| Formula | Symmetry | System | Theory | Remark | Highest phonon wavenumber at q = 0 (without LO–TO splitting) [cm⁻¹] | experiment |
|---|---|---|---|---|---|---|
| α-cesium chloride | - | +1.5% biaxial strain in the (001) plane, other dimensions held | DFT-PBEsol | without LO-TO splitting | 84 | CsCl (Pm-3m): highest zone-centre phonon = 101 cm⁻¹ (film, far-infrared transmission) |
| SnZrBa₂O₆ | P4/mmm | - | DFT-PBE | without LO-TO splitting | 711 | - |
| Zr₂CN | P4/mmm | +1.5% biaxial strain in the (100) plane | DFT-PBE | without LO-TO splitting | 494 | - |
| aluminum antimonide | - | at 1.5 GPa | revTPSS | without LO-TO splitting | 320 | AlSb (F-43m) at ambient pressure: highest zone-centre phonon = 319 cm⁻¹ (infrared reststrahlen reflectivity) |
| PdPt₃Ge₂Si₂ | Pm | - | MACE-MPA-0 (machine-learned potential) | without LO-TO splitting | 337 | - |
| antifluorite Na2S | Fm-3m | -1.6% biaxial strain in the (001) plane | RPBE | without LO-TO splitting | 199 | - |
| Ga3AlAs4 | I-42m | +1% biaxial strain in the (100) plane | DFT-r2SCAN | without LO-TO splitting | 358 | - |
| Bi₂MnCa | I4̄m2 | - | PET-OMat-S (machine-learned potential) | without LO-TO splitting | 170 | - |
| AlB2-type HfB2 | P6/mmm | -1.5% uniaxial strain along [0001] | PET-OMat-S (machine-learned potential) | without LO-TO splitting | 777 | - |
| rutile stannic oxide | P4₂/mnm | -1.2% biaxial strain in the (110) plane | DFT-PBE | without LO-TO splitting | 704 | unstrained SnO2 (rutile, P42/mnm): highest zone-centre phonon = 779.2 cm⁻¹ (powder, Raman) |
| ordered Hf₀.₂₅Zr₀.₇₅S₂ | P4̄m2 | - | SevenNet-l3i5+D3(BJ) (machine-learned potential) | without LO-TO splitting | 373 | - |
| AuTa | P4/mmm | on the lattice of AuCu | DFT-PBEsol | without LO-TO splitting | 226 | - |
| Ga₂BeO₄ | P2₁/m | +3.6% biaxial strain in the (001) plane | PET-OMat-S+D3(BJ) (machine-learned potential) | without LO-TO splitting | 814 | - |
| Ga₂Y | P6/mmm | -1.5% uniaxial strain along [0001] | DFT-r2SCAN | without LO-TO splitting | 277 | - |
| WSnO₅ | Pmc2₁ | -1% uniaxial strain along [001] | DFT-PBEsol | without LO-TO splitting | 1018 | - |
| BiSbSe₃ | - | two-dimensional structure | DFT (LDA) | without LO-TO splitting | 211 | - |